Calculated properties

tetragonal Sc₄PS₄ in I4/m, (110) facet, 5.8 Å film by HSEsol -> theoretical band gap 0.0 eV
monoclinic WMoS₂Se₂ in C2/m by r²SCAN -> theoretical band gap 1.1 eV; vs experiment: WMoS2Se2 (alloy, P63/mmc): optical gap 1.74 eV (nanostructure, UV-Vis absorbance)
orthorhombic Y₂S₂Se in Immm by HSEsol -> theoretical band gap 2.7 eV
Tb2O3 in P-3m1 by TASK -> theoretical band gap 0.0 eV; vs experiment: Tb2O3 (Ia-3): band gap 3.7 eV
trigonal MgIn₆Sn₂ in P3̄m1, (0001) facet, 9.9 Å film by HSE06 -> theoretical band gap 0.0 eV
monoclinic SrCaI₄ in P2/m, ultrathin sheet, 1 layer by HSE06+D3 -> theoretical band gap 5.1 eV
cubic MnRhCoSi in F4̄3m, (110) facet, 4.1 Å film by HSE06 -> theoretical band gap 0.0 eV
rock-salt tin selenide by LAK -> theoretical band gap 0.0 eV; vs experiment: SnSe (B29, Pnma): band gap 0.88 eV
orthorhombic AlSiP₃ in Pnma by HSE12s -> theoretical band gap 0.8 eV
monoclinic Lu₂W₃O₁₂ (lutetium tungstate) in C2/c by HSE06 -> theoretical band gap 5.1 eV
orthorhombic TiIr₂ in Cmmm, (010) facet, 17.7 Å film by SCAN+rVV10 -> theoretical band gap 0.0 eV
Hf4SnGe in P4/mcc, (101) surface, 8.4 Å film by HSE06 -> theoretical band gap 0.0 eV
trigonal LiZrSe₂ in P3̄m1, (101̄0) facet, 9.6 Å film by HSE06 -> theoretical band gap 0.0 eV
hexagonal Zr₃PtCu₂Al₃ in P6̄2m, (101̄0) facet, 5.7 Å film by HSE12s -> theoretical band gap 0.0 eV
orthorhombic Cd₂GeSe₄ in Fmm2 by HSE06 -> theoretical band gap 2.3 eV
monoclinic Zr₂RhNi₆ in C2/m, (001) facet, 6.0 Å film by r²SCAN -> theoretical band gap 0.0 eV